DFT results

[PBEsol] IrNi3Ge2Si2 (space group #6), +2% (001) biaxial strain: maximum first-shell Ge–neighbour separation r_max = 2.841 Å, strain perpendicular to the (001) plane = -2.089 %
[PBE] IrRuCl6, two-dimensional (2D) nanosheet: vacuum work function = 5.89 eV
[PET-OMAD-S+D3(BJ) (machine-learned potential)] Cs2LuAgI6 (space group #225): average volume per atom = 38.8 Å^3/atom
[MACE-MPA-0 (machine-learned potential)] Li2PdO2 (space group #71), -2.25% uniaxial deformation along [010]: total energy per atom referenced to zero strain = 2.027 meV/atom, uniaxial tensile stress (negative in compression) = -2.683 GPa
[PBE] Hf3Nb3C4 (space group #156), pressure: 5 GPa: D(E) averaged from about 0.2 eV below to about 0.2 eV above EF = 0.491 states/eV per atom
[PBEsol] PbCd2SeTe2 (space group Imm2): harmonic mean of the directional hole effective masses = 0.629 m_e
[MACE-MPA-0 (machine-learned potential)] La3Mn3Al2C2 (space group P-4m2) (remark: doubtful: it relaxed to a cell whose proportions differ from the given one's by over 8%): formation energy = 0.08 eV atom⁻¹
[PBEsol] perovskite-type RbNbO3 (space group #38), -1% (001) biaxial strain: maximum first-shell Nb–neighbour separation r_max = 2.240 Å, strain perpendicular to the (001) plane = 0.620 %
[rev-vdW-DF2] MgSn3O4 (space group #99): harmonic mean of the directional hole effective masses = 0.948 m_e
[PBEsol] LaAgOS (space group #156), +1.6% (0001) biaxial strain: theoretical electronic band gap = 0.16 eV
[GW (G0W0@PBE)] InGaN2 (space group #156), +2% (10-10) biaxial strain: theoretical electronic band gap = 0.47 eV [measured: In0.5Ga0.5N (alloy, wurtzite, P63mc): band gap 1.75 eV (film, 295 K, optical absorption)]
[LDA] BiCoS3 (space group P4mm): average volume per atom = 18.9 Å^3/atom